DFT results

* PbSnSeTe (space group R3m), -1.2% biaxial strain in the (0001) plane: DFT (PBEsol) strain-induced change in total energy 1.933 meV atom⁻¹, avg. in-plane stress (+ = tension) -0.876 GPa
* anatase TiO2, +1% biaxial strain parallel to (001): GFN1-xTB (tight binding) (remark: without LO-TO splitting) ω_max(Γ) 515 cm^-1 [experimental value: unstrained TiO2 (anatase, I41/amd): highest zone-centre phonon 639 cm⁻¹ (powder, Raman)]
* orthorhombic Gd2TiN3 (space group Immm, orthorhombic), -2% biaxial strain parallel to (100): DFT (PBEsol) magnetic moment 2.30 μ_B/atom
* Hf2CrN3 (space group C2/c): DFT-LDA calculated E_g 0.00 eV
* rhombohedral HfNiSi4 (space group R-3m, rhombohedral): MACE-MPA-0 (machine-learned potential) bulk modulus B 110 GPa
* tetragonal ordered BaZr0.5Ti0.5O3 (space group P4/mmm, tetragonal), uniaxial [001] strain of +1.5%: DFT (PBEsol) calculated direct band gap 2.064 eV
* double perovskite La2CrFeO6 (space group R-3), -1% uniaxial strain along [0001]: AM05 (remark: not the ground state) mean density of states in a window of roughly ±0.2 eV centred on E_F 0.661 states/eV per atom, spin polarization near the Fermi level 13.48 %, largest local spin magnetic moment μ_spin 3.811 Bohr magnetons
* gamma-Si3N4 (space group Fd-3m, cubic), +1.6% biaxial strain parallel to (110): GFN1-xTB (tight binding) calculated E_g 4.15 eV [experimental value: unstrained Si3N4 (cubic spinel, Fd-3m): band gap 4.8 eV (powder, soft X-ray absorption and emission spectroscopy)]
* NiAs-type MoN (space group P63/mmc, hexagonal), at a pressure of 5 GPa: optB86b-vdW volume 9.8 Å³ per atom [experimental value: MoN (P63mc) at ambient pressure: volume 10.01 Å³/atom (diffraction)]
* cubic HfO2 (space group Fm-3m, cubic): hybrid DFT (HSE06) calculated E_g 5.42 eV [experimental value: HfO2 (phase not stated): band gap 5.8 eV]
* monoclinic NaScMn4As4 (space group C2/m, monoclinic): DFT (PBEsol) formation energy -0.38 eV atom⁻¹
* ScInO3 (space group R-3): DFT (PBEsol) ε_s 13.5